DFT results

AMSET without the carriers' screening of phonons (r²SCAN's bands fitted to HSE06's, with spin-orbit coupling) predicts that TlBiTe<sub>2</sub> (R3m, no. 160) (temperature: 300, bands: hse06, carriers: holes, doping: 19) has an AMSET-predicted Seebeck coefficient α at n<sub>h</sub> = 10¹⁹ cm⁻³ and T = 300 K of 197 μV/K, a maximum p-type power factor at 300 K from AMSET of 18.7 μW/(cm K²), a maximum p-type power factor along the best axis at 300 K from AMSET of 20.4 μW/(cm K²), an AMSET peak σS² along the most favorable axis divided by σS² along the least favorable axis at equal p-type doping and 300 K of 1.3 and a maximum p-type thermoelectric figure of merit at 300 K (assumed κ<sub>L</sub>) of 0.31. HSE06+D3 gives wurtzite AlAs (P63mc) an atomic volume of 22.1 Å³/atom. In the lab, AlAs (F-43m) shows a volume of 22.67 Å³/atom (diffraction). r2SCAN meta-GGA gives BaBi<sub>3</sub>O<sub>4</sub>SeI (100) (C2/m, no. 12) a surface energy per unit area of 0.23 J m⁻². r²SCAN+rVV10 gives the (21-30) surface of BeTe (P63mc) a surface energy per unit area of 0.63 J m⁻². HSE06+D3 gives WMoS<sub>4</sub> (P-6m2, no. 187) a theoretical minimum vertical gap between the valence and conduction bands of 2.07 eV, a theoretical electronic band gap E<sub>g</sub> with SOC included of 1.19 eV, a density of 6.76 g/cm³ and an energy above the convex hull of competing phases of 0 meV/atom. In experiments on Mo0.5W0.5S2 (alloy, P63/mmc), the smallest direct gap is 1.86 eV (300 K, A exciton transition energy, exciton binding not added). In experiments on WMoS4 (alloy, P63/mmc), the band gap is 1.4 eV (photoluminescence at ambient conditions). r²SCAN with independent particles and HSE06's gap, at 589 nm gives α-GaN a birefringence Δn at 589 nm for a photon energy below the direct gap of 0.028 and an index of refraction at λ = 589 nm (if hν is below the direct bandgap) of 2.29. r²SCANh, of the electrons alone, at long wavelengths predicts that BaWON<sub>2</sub> (Pna2<sub>1</sub>, no. 33) has an optical birefringence of 0.402 and an index of refraction of 2.563. DFT (PBEsol) gives HfTe (P-6m2, no. 187) an atomic volume of 22.7 Å³/atom. r2SCAN meta-GGA predicts that YMgSeS (Cmcm) has a √⟨v_F²⟩ of 5.62 10⁵ m/s, a ħω_p,a of 3.04 eV, a ħω_p,b of 1.14 eV and a plasma frequency along the c axis of 4.78 eV. HSE06 hybrid DFT gives MgZn<sub>4</sub>InAlO<sub>8</sub> (P2<sub>1</sub>/c, no. 14) a theoretical band gap E<sub>g</sub> of 3.05 eV. HSE06 hybrid DFT gives Mg<sub>16</sub>Cr<sub>3</sub>S<sub>19</sub> (I4/mmm, no. 139) a theoretical band gap E<sub>g</sub> of 0.00 eV. HSE06 hybrid DFT gives La<sub>4</sub>Al<sub>4</sub>Ge<sub>6</sub>Si<sub>12</sub>O<sub>13</sub> (Immm, no. 71) a theoretical band gap E<sub>g</sub> of 1.21 eV. r²SCANh gives chalcopyrite BeSiAs<sub>2</sub> a heat of formation of -0.31 eV per atom. r2SCAN meta-GGA gives MgPdSn (R-3m, no. 166) a plasma frequency anisotropy ω<sub>p</sub>,mid/ω<sub>p</sub>,max along the principal axes of 1, a total solar absorptance of a smooth, flat surface of 36 %, a visible light transmittance of a film 10 nm thick of 36 %, a plasmonic quality factor −ε<sub>1</sub>/ε<sub>2</sub> at 633 nm of 0.60, a reflectance R at λ = 633 nm of 66 % and a polarization contrast in reflectance at 633 nm of 9 points. r²SCAN+DMFT at 600 K with a fixed double counting gives CrB-type YCo (double counting: fixed, bands: r2scan, kelvin: 600) a relative resistivity variation (assumed scattering rate 1/τ → 0.1/τ) of 82 %. r2SCAN meta-GGA gives SrHoNiH<sub>5</sub> (P2<sub>1</sub>/m, no. 11) an atomic volume of 10.9 Å³/atom. r2SCAN meta-GGA gives Cu<sub>2</sub>ZnP<sub>8</sub> (P2<sub>1</sub>/c, no. 14) a magnetization M of 0.00 μ_B/atom. r²SCAN+rVV10 gives ThIr2CdBi2 (P-4m2) an atomic volume of 24.6 Å³/atom. HSE06 hybrid DFT predicts that SiS<sub>2</sub>F<sub>12</sub> (P-3, no. 147) has a theoretical minimum vertical gap between the valence and conduction bands of 7.46 eV. DFT (PBEsol) gives the (0001) surface of BaHg5 (P6/mmm) a surface energy per unit area of 0.46 J m⁻². r2SCAN meta-GGA predicts that ZrSn<sub>2</sub>O<sub>6</sub> (Cmmm, no. 65) (temperature: 300) has a c-axis phonon thermal conductivity κ<sub>ph</sub> at T = 300 K (Boltzmann transport equation, r²SCAN meta-GGA) of 33.38 W/mK. r2SCAN meta-GGA gives Cs<sub>2</sub>SrO<sub>2</sub> (Ibam, no. 72) a density of 4.75 g/cm³, an energy above the convex hull of competing phases of 96 meV/atom and a cohesive energy of 3.53 eV per atom. r2SCAN meta-GGA predicts that Co<sub>3</sub>Ge<sub>4</sub>Si<sub>3</sub> (110) (Im-3m, no. 229) (without spin polarization) has a surface energy per unit area of 1.17 J m⁻². r2SCAN meta-GGA predicts that Cd<sub>4</sub>SeS<sub>3</sub> (P-43m, no. 215) has a magnetization M of 0.00 μ_B/atom.